Computed values

tetragonal Cs$_{2}$MoCl$_{6}$ (I4/mmm, No. 139) by DFT-r2SCAN -> maximum atomic magnetic moment μ$_{max}$ 1.35 Bohr magnetons, saturation magnetisation μ_0M_s 0.00 T
monoclinic RbCu$_{2}$S$_{3}$ (C2/m, No. 12) by r²SCANh -> computed min. direct gap 1.53 eV, computed energy gap including spin-orbit interaction 1.40 eV, calculated density 3.35 g/cm³, energy relative to competing phases 132 meV/atom
(01$\bar{1}$)-oriented triclinic Li$_{2}$BiS$_{3}$ surface (P$\bar{1}$, No. 2) by DFT-r2SCAN -> specific surface energy 0.23 J m⁻²
monoclinic Ba$_{4}$Si$_{3}$Br$_{2}$ (P2$_{1}$/m, No. 11) by r²SCAN+rVV10 -> calculated density 4.33 g/cm³, energy relative to competing phases 91 meV/atom, cohesive energy E$_{c}$ 4.08 eV/atom, D(E$_{F}$) 0.18 per eV per atom
ScCu2Al (Fm-3m) by DFT-r2SCAN -> bulk modulus K 119 GPa
monoclinic AgCoF$_{5}$ (C2/c, No. 15) by r²SCAN+U -> calculated density 4.54 g/cm³, energy relative to competing phases 5 meV/atom
triclinic NbS$_{3}$ by r²SCAN+rVV10 -> bulk modulus K 47 GPa
monoclinic Li$_{4}$Y$_{3}$VO$_{8}$ (C2, No. 5) by r²SCAN+U -> calculated density 4.23 g/cm³, energy relative to competing phases 59 meV/atom
pilsenite (Bi4Te3) (R-3m) by HSE06 with spin-orbit coupling -> abs(E$_{node}$ − E$_{F}$) for the nearest Weyl or Dirac node (HSE06) 0.05 eV, k-space distance between the Weyl points nearest E$_{F}$ (HSE06) 0.00 Å⁻¹, minimum HSE06 gap on a sphere enclosing the nearest Weyl or Dirac point 0.087 eV, log₁₀ of the HSE06 free-electron density n (cm⁻³) at room temperature 19.1
orthorhombic ordered MgSn$_{0.5}$Ge$_{0.5}$N$_{2}$ (Pmn2$_{1}$, No. 31) by AFQMC on cohesion (with the RPA's size correction) -> AFQMC atomization energy per atom 4.371 eV/atom, relative correlation contribution to the cohesive energy 48 %
(332)-oriented tetragonal Ta$_{4}$NiGa surface (P4/nbm, No. 125), nonmagnetic calculation by DFT-r2SCAN -> specific surface energy 2.72 J m⁻²
α-Sr$_{2}$Cu(BO$_{3}$)$_{2}$ by r²SCAN+U -> average volume per atom 12.3 Å³ per atom [experimental value: volume 12.26 Å³/atom (diffraction)]
triclinic KGeH$_{2}$ (P1, No. 1) by DFT-r2SCAN -> average volume per atom 19.7 Å³ per atom
trigonal InGeTe$_{3}$ (P$\bar{3}$1m, No. 162) by the RPA on formation and cohesion (on r²SCAN's orbitals) -> E$_{coh}$ (RPA) 2.85 eV/atom, formation energy in the random phase approximation -0.256 eV/atom
orthorhombic LiPbCl$_{3}$ (Pnma, No. 62) by DFT-r2SCAN -> elastic shear modulus 15 GPa, elastic modulus (E) 39 GPa
(11$\bar{2}$3)-oriented rhombohedral Pd$_{4}$Al$_{3}$Ge surface (R3, No. 146) by DFT-r2SCAN -> specific surface energy 1.44 J m⁻²